[HSE] cubic double perovskite Sr2CrNbO6: theoretical VBM–CBM gap = 3.3 eV; vs expt.: band gap = 2.36 eV (diffuse reflectance)
[r2SCAN+rVV10] Au(AsF6)2 (P-1, no. 2): average Bader charge of Au = 1.32 e, average Bader charge of As = 3.24 e, average Bader charge of F = -0.65 e
[r2SCAN+rVV10] Rb2ZrAt6 (Fm-3m, no. 225): theoretical VBM–CBM gap = 1.6 eV
[r²SCAN] Mg3Al (Imm2, no. 44): imaginary part of the dielectric constant due to interband transitions at 3 eV = 3.8, imaginary part of the dielectric constant due to interband transitions at 5 eV = 0.75
[r²SCAN] MnNiRuGe (F-43m, no. 216): compression modulus = 204 GPa
[r²SCAN] Sr2CoRhIn4 (Amm2): theoretical VBM–CBM gap = 0.0 eV
[r²SCAN] Ti6RuBi2 (P-62m, no. 189): average Bader charge of Ti = 1.01 e, average Bader charge of Ru = -2.73 e, average Bader charge of Bi = -1.67 e
[r²SCAN] RuB2 (ruthenium diboride) (Pmmn, no. 59): unscreened intraband plasma energy = 3.67 eV, lowest principal unscreened plasma frequency = 3.27 eV, solar energy absorption of an opaque layer = 52 %, luminous transmittance of a 10 nm thick film = 26 %, width of the hyperbolic frequency range = 0.00 eV, mean interband ε″ (800–2500 nm) = 17